formula & space group & case & experimental value & theory & remark & result \\
\hline
VRuFe2 & P4/mmm & - & - & GGA-PBEsol & - & elastic constant C12 233.9 GPa; elastic constant C13 185.2 GPa; elastic constant C33 317.6 GPa; elastic constant C44 172.1 GPa; largest spin moment on one atom 1.244 μB; Poisson's ratio (Hill average) 0.291 \\
C38H22 & P21/c & at 2 GPa & - & HSE06+D3 & - & calculated smallest direct gap 1.964 eV \\
C4OS5 & Pc & at 2 GPa & C4OS5 (Pc) at ambient pressure: volume 18.66 Å³/atom (294 K, diffraction) & HSE06+D3 & - & volume 16.6 Å³ per atom \\
Co2Ag2Cu & I4mm & - & - & AM05 & - & density of states within about 0.2 eV of the Fermi level 0.606 states/eV per atom; spin polarisation near the Fermi level -52.70 %; largest spin moment on one atom 1.649 μB \\
alpha-phosphorus(V) nitride & C2/c & - & P3N5 (Imm2): volume 9.25 Å³/atom (diffraction) & vdW-DF2 & - & volume 12.7 Å³ per atom \\
Na6CdSn2 & C2/m & (100) plane strained biaxially by -3%, remaining dimensions unchanged & - & LAK & - & density of states within about 0.2 eV of the Fermi level 0.107 states/eV per atom \\
CrRh3 & Pm-3m & magnetic configuration: parallel & - & HSE & - & density of states within about 0.4 eV of the Fermi level 0.696 states/eV per atom; spin polarisation near the Fermi level 17.82 %; largest spin moment on one atom 3.078 μB \\
Mn2Ta2CSi2 & I4/mmm & - & - & GGA-PBEsol & - & density 10.27 g/cm³; mean distance to the nearest neighbour 2.121 Å; lattice constant a 3.693 Å; lattice constant c 12.81 Å; mean distance from the Ta site to its first shell of neighbours 2.211 Å \\
TaW6Ti & P4/mmm & - & - & GGA-PBEsol & without LO-TO splitting & highest zone-center phonon 305 cm⁻¹ \\
Pb3P2Se6 & P-3 & uniaxial strain ∥ [1-100]: -1% & - & GGA-PBEsol & - & calculated smallest direct gap 1.165 eV \\
V5Se4 & I4/m & +1.5% uniaxial strain along [100] & - & PBEsol+DMFT & - & calculated band gap 0.00 eV \\
CaAu2GeS2Se2 & C2 & +1.2% (100) biaxial strain & - & PBE0 & - & calculated band gap 2.49 eV \\
NaAuS2 & C2/m & constrained to the NaAuSe2 lattice & - & HSE & doubtful & calculated smallest direct gap 1.614 eV \\
Hg2Cd2S3Se & Pmm2 & - & - & HSE & - & density 6.244 g/cm³; mean distance to the nearest neighbour 2.570 Å; lattice constant a 4.229 Å; lattice constant b 8.465 Å; lattice constant c 5.951 Å; mean distance from the Hg site to its 4 nearest neighbours 2.595 Å \\
MgHfN2 & P3m1 & -1.5% biaxial strain in the (11-20) plane & - & HSE & doubtful & energy relative to the unstrained cell 7.022 meV/atom \\
ScSnH5 & Immm & - & - & r²SCAN & - & density of states within about 0.2 eV of the Fermi level 0.116 states/eV per atom \\
Cu4PdSn & C2 & - & - & MACE-MPA-0 (machine-learned potential) & - & lowest optical phonon at the zone centre (negative if imaginary) 72.38 cm⁻¹ \\
Ag3Au3O4 & R-3m & - & - & GGA-PBEsol & - & volume 16.0 Å³ per atom \\
KNiO6I & P312 & uniaxial strain ∥ [0001]: +2.4% & - & vdW-DF-C09 & - & volume 14.9 Å³ per atom \\
Cr2PdTe6 & P-31m & at 2 GPa & - & MACE-MPA-0 (machine-learned potential) & - & volume 25.3 Å³ per atom \\
NbCrMo2C2N2 & P-3m1 & +1.5% uniaxial strain along [11-20] & - & r²SCAN & - & density of states within about 0.4 eV of the Fermi level 0.396 states/eV per atom; energy relative to the unstrained cell 3.256 meV/atom; uniaxial stress, positive in tension 7.005 GPa \\
W2Mo2SSe7 & P3m1 & +1.5% biaxial strain in the (0001) plane, other dimensions held & - & DFT-LDA & doubtful: the gap is so narrow that the bands may be inverted & electron effective mass 0.65 electron masses \\
SbNi2GaO6 & R3 & - & - & CAM-B3LYP & - & magnetic moment 0.00 μB per atom \\
Mn4SnC2As & P-6m2 & - & - & PET-OMat-S (machine-learned potential) & not the ground state & volume 12.0 Å³ per atom \\
Ge3Bi2Se6 & R3m & at 2 GPa & - & r2SCAN+rVV10 & - & change in volume -5.272 % \\
CeAsSb & P4/nmm & - & - & HSE & - & elastic constant C44 37.13 GPa; Poisson's ratio (Hill average) 0.259; longitudinal speed of sound in a polycrystal 4.429 km/s; transverse speed of sound in a polycrystal 2.525 km/s; elastic Debye temperature 287.0 K \\
CoCu5 & Cmmm & at 5 GPa & - & HSE & - & density of states within about 0.2 eV of the Fermi level 0.239 states/eV per atom; spin polarisation near the Fermi level -0.18 %; largest spin moment on one atom 1.979 μB \\
WMnAs & P4/nmm & - & - & HSE & not the ground state & density of states within about 0.2 eV of the Fermi level 0.284 states/eV per atom; spin polarisation near the Fermi level -81.56 %; largest spin moment on one atom 3.910 μB \\
CaMgV2O7 & C2 & - & - & HSE & - & bulk modulus 87 GPa \\
C10H6Cl2N2S2 & P-1 & - & - & PBEsol+D3(BJ) & - & calculated band gap 2.58 eV \\
Nb3VAu2 & P1 & - & - & PET-MAD-S 1.6 (machine-learned potential) & - & shear modulus (Hill average) 43.10 GPa; Young's modulus (Hill average) 118.6 GPa; Poisson's ratio (Hill average) 0.377; longitudinal speed of sound in a polycrystal 4.302 km/s; transverse speed of sound in a polycrystal 1.915 km/s; elastic Debye temperature 250.0 K \\
Ge2Si3C2 & R3m & at 1.5 GPa & - & GFN1-xTB (tight binding) & - & volume 16.2 Å³ per atom \\